Simulation summary

We ran PBEsol on Pd2Cu2H3 (palladium copper hydride) [Cmmm] and found that its density ρ is 9.50 g cm⁻³, its energy relative to competing phases is 22 meV per atom and its density of states at the Fermi energy is 0.21 per eV per atom. We ran r2SCAN on Ga2WN4 (gallium tungsten nitride) [R-3] and found that its net magnetic moment μ is 0.00 Bohr magnetons per atom. We ran an independent-particle absorption spectrum (r2SCAN, shifted to HSE06's gap) on CuLiK3SiAs3 [P-6] and found that its calculated absorption onset offset E_onset − Eg is 0.90 eV, its Δn(589 nm) is 1.360 and its 589 nm refractive index is 3.20. When BeGeN2 [Pmc2_1] is calculated with HSE06, the net magnetic moment μ is 0.00 Bohr magnetons per atom. When OsTeSe [P213] is calculated with r2SCAN+rVV10, the net magnetic moment μ is 0.00 Bohr magnetons per atom. We ran r2SCAN+rVV10 on RhPtNi2NaCs2Te6 [C2/m] and found that its average volume per atom is 29.2 Å³ per atom. We ran r2SCAN on ordered ZnSn0.5Ge0.5P2 [I-4] and found that its formation energy from the elements is -0.28 eV atom⁻¹. We ran r2SCAN on the (100) face of LiBiSe2 (lithium bismuth selenide) [Fd-3m] and found that its valence band maximum below the vacuum level is 5.05 eV. We ran G0W0@r2SCAN on Rb2BiTaO6 (rubidium bismuth tantalum oxide) [Fm-3m] and found that its G0W0 Fermi surface complexity factor for electrons is 2.9, its G₀W₀ conduction-band effective mass in the light-mass direction is 0.27 m_0, its G0W0 electron effective mass along the heaviest direction is 0.27 m_0, its assured electron complexity factor (G0W0) is 2.9 and its assured electron DOS mass mde from one-shot GW is 0.56 m_0. When K4Ba3Bi7O21 (potassium barium bismuth oxide) [P4/mmm] is calculated with r2SCAN+rVV10, from the optical spectrum, the conduction-electron plasma energy is 3.57 eV. We ran HSE06 on CuZnO2 [P42/mmc] (temperature: 300) (remark: without scattering by spins) and found that its κL along the highest-κL direction (BTE, HSE06, 300 K) is 40.47 W/m·K, its directionally averaged lattice thermal conductivity κL of the isotopically pure crystal at room temperature from the HSE06 phonon BTE is 33.99 W/m·K, its lattice thermal conductivity along the a axis at room temperature from the Boltzmann transport equation with HSE06 is 40.47 W/m·K, its κ_lat along the b axis at room temperature from the phonon Boltzmann equation in HSE06 is 40.47 W/m·K and its HSE06 κph(300 K) along the crystallographic c axis from the Peierls–Boltzmann equation is 15.51 W/m·K. We ran r2SCAN+rVV10 on the (001) face of ordered Hg0.5Zn0.5As2 [P4_1] and found that its surface energy is 0.48 J/m^2. When KLi2YP2 (potassium lithium yttrium phosphide) [P-3m1] is calculated with r2SCAN+rVV10, the net magnetic moment μ is 0.00 Bohr magnetons per atom. We ran HSE06+D3 on Na4HgP2 (sodium mercury phosphide) [R-3m] and found that its average volume per atom is 24.4 Å³ per atom. As measured, it has a volume of 26.32 Å³/atom (diffraction). When Ni6SiO8 [Fm-3m] is calculated with r2SCAN+U, the formation energy from the elements is -1.60 eV atom⁻¹. We ran r2SCAN on Cu2ZnTiS4 (copper zinc titanium sulfide) [I-4] and found that its average volume per atom is 18.8 Å³ per atom.